First-principles data

Crystal & Space group & expt. & Theory & Remark & Result \\
\hline
211 MAX phase AlCTa2 & - & - & rVV10 & - & enthalpy of formation -0.5 eV atom⁻¹ \\
Fe2P & P-62m & formation enthalpy = -160.2 kJ/mol, or -0.5535 eV/atom (298 K) & B3LYP & - & enthalpy of formation -0.1 eV atom⁻¹ \\
Ca2O7Si2Zn & P-42_1m & a = 7.87, c = 5.01 Å (melilite, 298 K, X-ray diffraction) & GGA-PBEsol & - & a-axis length 7.796 Å; c-axis length 4.982 Å \\
EuTiO3 & Pm-3m & C44 = 116.3 GPa (cubic perovskite, single crystal, 288 K, resonant ultrasound spectroscopy) & r²SCAN & - & elastic tensor component C33 365 GPa; elastic tensor component C44 107 GPa; elastic tensor component C66 107 GPa \\
Nb4O15Sr5 & P-3c1 & - & HSE & of the electrons alone, at long wavelengths & index of refraction 2.05; double refraction 0.126 \\
L12 Pd3Y & - & volume = 16.83 Å³/atom (diffraction) & r2SCANh & - & atomic volume 17 Å³ per atom \\
Bi2Ca & Cmcm & a = 4.696, b = 17.081, c = 4.611 Å (orthorhombic ZrSi2 type, 300 K, powder XRD, on the paper's own axes) & vdW-DF-cx & - & a-axis length 4.722 Å; lattice parameter b 16.900 Å; c-axis length 4.508 Å \\
alpha-cadmium sulfate & - & - & r2SCAN+rVV10 & - & crystal cohesive energy 4.22 eV atom⁻¹ \\
Na2Ti3O7 & P21/m & volume = 12.16 Å³/atom (diffraction) & HSE06+D3 & - & atomic volume 12 Å³ per atom \\
rocksalt europium monoxide & - & a = 5.141 Å & r2SCANh & - & a-axis length 5.080 Å \\
inverse spinel magnesium indium sulfide & Imma & - & DFT-LDA & - & a-axis length 7.557 Å; lattice parameter b 7.476 Å; c-axis length 10.579 Å \\
thio-LISICON Li4GeS4 & - & volume = 18.59 Å³/atom (diffraction) & GGA-PBEsol & - & atomic volume 18 Å³ per atom \\